| compound | space group | case | method | remark | result | measured |
|---|---|---|---|---|---|---|
| ordered Ta$_{0.6}$Nb$_{0.4}$C | Cm, monoclinic | uniaxial strain ∥ [001]: +1.5% | DFT (PBE) | - | D(E) averaged from about 0.2 eV below to about 0.2 eV above E$_F$ 0.818 states/eV per atom | - |
| PdFe | R$\bar{3}$m, rhombohedral | - | DFT (PBEsol) | - | volume per atom 13.3 Å³ per atom | - |
| YNi4In8 | I4/mmm | - | DFT (PBE) | - | volume per atom 19.1 Å³ per atom | - |
| rubidium cadmium chloride (RbCdCl$_3$) | P6$_3$mc, hexagonal | - | DFT-LDA | - | formation enthalpy -1.63 eV atom⁻¹ | RbCdCl3 (Pnma): formation enthalpy -856.3 kJ/mol (by solution calorimetry) |
| Al$_4$P$_2$AsSb | P$\bar{4}$2m, tetragonal | - | r2SCAN meta-GGA | - | hole effective mass (harmonic mean over directions) 0.282 m_0 | - |
| AgP2BiSe6 | - | sheet | PW91 | - | calculated smallest direct gap 1.542 eV | - |
| GaB$_5$N$_3$P$_3$ | P$\bar{6}$m2, hexagonal | at 0.5 GPa | HSE06@PBE | - | calculated band gap 0.93 eV | - |
| rock-salt RbCl | Fm-3m | at 3 GPa | DFT-LDA | - | volume per atom 29.2 Å³ per atom | RbCl (Fm-3m) at ambient pressure: volume 35.60 Å³/atom (diffraction) |
| Cs3Cr2O2F7 | C2/c | - | PBE+U | - | formation enthalpy -2.73 eV atom⁻¹ | - |
| SnAsGe2 | Pmm2 | at 8 GPa | DFT (PBEsol) | - | lattice parameter a 5.212 Å; lattice parameter b 5.229 Å; lattice constant c 2.799 Å; D$_{calc}$ 7.377 g cm⁻³; average nearest-neighbor distance 2.680 Å; shortest center-to-vertex distance in the Ge coordination polyhedron 2.656 Å | - |
| fcc copper | - | - | DFT (PBE) | - | D(E) averaged from about 0.2 eV below to about 0.2 eV above E$_F$ 0.305 states/eV per atom; average Fermi velocity 10.90 10⁵ m/s; isotropic shear modulus μ (Hill approximation) 50.16 GPa; modulus of elasticity (Hill average) 134.2 GPa; elastic modulus C$_{11}$ 172.6 GPa; elastic modulus C$_{12}$ 120.8 GPa | shear modulus 46 GPa (99.90% pure), Young's modulus 125 GPa (annealed), C11 168 GPa (fcc, single crystal, 298 K), C12 121.4 GPa (fcc) |
| rock-salt hafnium nitride | Fm$\bar{3}$m, cubic | - | LDA+SOC | - | D(E) averaged from about 0.2 eV below to about 0.2 eV above E$_F$ 0.309 states/eV per atom; average Fermi velocity 10.55 10⁵ m/s | - |
| antiperovskite Mn$_3$ZnC | - | collinear AFM, moments changing sign from one (111) plane to the next | DFT (PBE) | - | volume per atom 11.3 Å³ per atom | - |
| Pd4Se | P-421c | +0.5% biaxial strain in the (001) plane | DFT (PBE) | - | D(E) averaged from about 0.2 eV below to about 0.2 eV above E$_F$ 0.480 states/eV per atom | - |
| ordered In$_{0.25}$Ga$_{0.75}$P | R3m, rhombohedral | +1.5% (0001) biaxial strain | MS2 | - | calculated smallest direct gap 1.373 eV | - |
| Co$_2$TlSe$_2$ | I4/mmm, tetragonal | - | DFT (PBEsol) | - | D$_{calc}$ 8.466 g cm⁻³; average nearest-neighbor distance 2.508 Å; lattice parameter a 3.778 Å; lattice constant c 13.20 Å; average distance from the Co site to its 4 nearest neighbors 2.304 Å | a = 3.831, c = 13.44 Å (diffraction) |
| ScCu$_2$InO$_4$ | P$\bar{3}$m1, trigonal | - | DFT (PBEsol) | - | D$_{calc}$ 5.546 g cm⁻³; average nearest-neighbor distance 1.900 Å; lattice parameter a 3.256 Å; lattice constant c 11.44 Å; average distance from the In site to its 6 nearest neighbors 2.173 Å | - |
| SnBiSbS$_4$ | - | two-dimensional structure | DFT-LDA | doubtful: it includes the strain energy of another functional's geometry | formation enthalpy -0.38 eV atom⁻¹ | - |
| LiBa$_5$V$_4$O$_{15}$ | P1, triclinic | - | PBE+U | - | net magnetic moment μ 0.04 Bohr magnetons per atom | - |
| BaHfSb$_2$S$_2$ | P4mm, tetragonal | - | DFT (PBEsol) | - | calculated band gap 0.00 eV | - |
| In$_2$MnSnTe$_4$ | I$\bar{4}$2m, tetragonal | +1.6% biaxial strain in (001), no Poisson relaxation | DFT-LDA | - | net magnetic moment μ 0.00 Bohr magnetons per atom | - |
| TiPt$_7$Si$_5$Ge$_3$ | Pm, monoclinic | uniaxial strain ∥ [100]: +2.25% | DFT (PBEsol) | - | D(E) averaged from about 0.4 eV below to about 0.4 eV above E$_F$ 0.417 states/eV per atom; strain energy 2.990 meV/atom; uniaxial stress σ (positive in tension) 2.799 GPa | - |
| beta-quartz silica | - | +2% biaxial strain in (0001), no Poisson relaxation | GLLB-SC | doubtful | hole effective mass (harmonic mean over directions) 3.444 m_0 | - |
| TiWN$_2$ | P4/mmm, tetragonal | using the TiNbN$_2$ cell parameters | DFT (PBEsol) | - | D(E) averaged from about 0.2 eV below to about 0.2 eV above E$_F$ 0.535 states/eV per atom | - |
| Ba$_2$TiSnO$_6$ | P4/mmm, tetragonal | uniaxial strain ∥ [001]: +1% | PET-MAD-S 1.6 (machine-learned potential) | - | volume per atom 13.5 Å³ per atom | - |
| zinc-blende AlP | F-43m | - | GFN1-xTB (tight binding) | - | calculated Vickers hardness (empirical relation) 5.721 GPa; polycrystalline longitudinal sound velocity 7.316 km s⁻¹; aggregate shear-wave velocity V$_S$ 4.115 km s⁻¹; Debye temperature from elastic wave velocities 490.2 K | Knoop hardness 500 kgf/mm² (zincblende, 300 K), Debye temperature 687 K (300 K) |
| GeTiO3 | Pm-3m | - | DFT (PBE) | - | formation enthalpy -1.96 eV atom⁻¹ | - |
| TiTaC$_2$ | R$\bar{3}$m, rhombohedral | - | DFT (PBEsol) | - | volume per atom 10.4 Å³ per atom | - |
| WMo2ReS8 | Pmm2 | +1.5% uniaxial strain along [001] | PBE+D3(BJ) | - | maximum first-shell bond length around tungsten 2.411 Å; strain averaged over the two transverse directions -0.233 % | - |
| ordered Ga$_{0.75}$Al$_{0.25}$Sb | R3m, rhombohedral | uniaxial strain ∥ [0001]: -2% | r²SCAN+D3(BJ) | - | strain energy 3.790 meV/atom; uniaxial stress σ (positive in tension) -2.066 GPa | - |
| rutile (titanium dioxide) | - | -0.75% (001) biaxial strain | r2SCAN meta-GGA | - | volume per atom 10.3 Å³ per atom | unstrained TiO2 (P42/mnm): volume 10.38 Å³/atom (diffraction) |
| Ti$_2$IrPtSi$_4$ | Pm, monoclinic | +1.5% (100) biaxial strain | DFT-LDA | - | maximum first-shell bond length around titanium 3.123 Å; perpendicular strain ε$_⊥$ along the (100) normal -1.306 % | - |